Sr5Cd3 (I4/mcm): calculated and measured properties

### Volume
| source | value | notes |
|---|---|---|
| r²SCAN | 39.44 Å³/atom | calculated |
| r2SCANh | 39.93 Å³/atom | calculated |
| lab | 39.42 Å³/atom | diffraction |